Computed values

Task: estimate the PBE result for HfNiGeSi (space group Pm).
Answer: formation energy per atom -0.35 eV/atom

Task: estimate the PBE result for TiSiC2 (space group P3m1).
Answer: formation energy per atom -0.18 eV/atom

Task: estimate the PBE result for SrLaScO4 (space group I4mm).
Answer: formation energy per atom -3.27 eV/atom

Task: estimate the RPBE result for In3GaSe4 (space group Cm) (remark: doubtful: it includes the strain energy of another functional's geometry).
Answer: formation energy per atom -0.48 eV/atom

Task: estimate the PW91 result for ordered Na₀.₅Li₀.₅NbO₃ (space group R3) (remark: doubtful: it includes the strain energy of another functional's geometry).
Answer: formation energy per atom -2.61 eV/atom

Q: What does MACE-MPA-0 (machine-learned potential) give for ordered Mg₀.₅Cd₀.₅In₂O₄ (space group F-43m)?
A: The formation energy per atom is -1.81 eV/atom.

Task: estimate the PBE result for SrZn₂Sb₂ (space group P-4m2).
Answer: formation energy per atom -0.22 eV/atom

Q: What does PBEsol give for Cd₃MnAs₂I₂ (space group P3m1) (ferromagnetic configuration)?
A: The formation energy per atom is -0.13 eV/atom.

Q: What does LDA give for TiInO3 (space group R3c)?
A: The formation energy per atom is -2.48 eV/atom.

Q: What does PBEsol give for SbAsV₂O₈ (space group P1)?
A: The formation energy per atom is -1.91 eV/atom.

Q: What does PW91 give for CuGeO₂ (space group P4/nmm) (remark: doubtful: it includes the strain energy of another functional's geometry)?
A: The formation energy per atom is -0.83 eV/atom.

Q: What does PW91 give for scandium aluminate (space group P4/mbm)?
A: The formation energy per atom is -3.14 eV/atom.

Q: What does PBEsol give for ordered Sn₀.₅Si₀.₅O₂ (space group P2)?
A: The formation energy per atom is -2.07 eV/atom.

Task: estimate the PET-OMat-S (machine-learned potential) result for Ca₃Ag₃AsP₂ (space group P3).
Answer: formation energy per atom -0.77 eV/atom

Experiment gives LaCl3 (P63/m) a formation enthalpy of -1072.2 kJ/mol (298 K).
Q: What does rSCAN give for hexagonal lanthanum chloride (space group P6₃/m) (remark: doubtful: it includes the strain energy of another functional's geometry)?
A: The formation energy per atom is -2.77 eV/atom.

Q: What does PBEsol give for SnHgS₂ (space group R-3m)?
A: The formation energy per atom is -0.26 eV/atom.

Task: estimate the rSCAN result for scandium dodecaboride (space group Fm-3m).
Answer: formation energy per atom -0.23 eV/atom

Task: estimate the SevenNet-l3i5 (machine-learned potential) result for Sc2CuSiN4 (space group P-6m2).
Answer: formation energy per atom -0.76 eV/atom

Q: What does TPSS give for ordered Sn₀.₂Si₀.₈C (space group P3m1) (remark: doubtful: it includes the strain energy of another functional's geometry)?
A: The formation energy per atom is -0.03 eV/atom.

Q: What does PBEsol give for CaTiAsBr (space group Pmm2)?
A: The formation energy per atom is -0.84 eV/atom.

Q: What does PBE give for TiWN (space group P31m)?
A: The formation energy per atom is -0.85 eV/atom.

Task: estimate the PET-OMAD-S (machine-learned potential) result for ordered SnGe₀.₅Si₁.₅N₄ (space group Pm).
Answer: formation energy per atom -0.53 eV/atom

When GaTe (C2/m) is measured, the formation enthalpy is -0.40835 eV/atom (298 K, calorimetry).
Q: What does LDA give for ε-gallium telluride?
A: The formation energy per atom is -0.31 eV/atom.

Q: What does PBE give for InAlAsSb (space group P3m1)?
A: The formation energy per atom is -0.22 eV/atom.

Task: estimate the PBE+D3(BJ) result for B₄N₃P (space group P-6m2).
Answer: formation energy per atom -0.26 eV/atom

Task: estimate the PET-MAD-S 1.6 (machine-learned potential) result for ordered Hg₀.₄Mg₀.₆S₀.₈Se₀.₂ (space group R3m).
Answer: formation energy per atom -1.07 eV/atom

Q: What does MS2 give for CuInNF (space group P3m1)?
A: The formation energy per atom is -0.35 eV/atom.

Q: What does PBE give for ordered Ba₀.₅Sr₀.₅HfO₃ (space group Amm2) (remark: doubtful: it includes the strain energy of another functional's geometry)?
A: The formation energy per atom is -3.41 eV/atom.

Q: What does r²SCAN give for LaBiAl₂O₆ (space group Imm2)?
A: The formation energy per atom is -2.99 eV/atom.

Q: What does PBEsol give for Al₄AsN₃ (space group P-43m)?
A: The formation energy per atom is -0.85 eV/atom.

Task: estimate the PBE result for ordered PbGe₀.₅Si₂.₅ (space group Cm).
Answer: formation energy per atom 0.30 eV/atom

Experiment gives LaCoO3 (R-3c) a formation enthalpy of -1232 kJ/mol (powder, 298.15 K, acid solution calorimetry).
Q: What does PBEsol give for LaCoO3 (space group R-3c)?
A: The formation energy per atom is -2.31 eV/atom.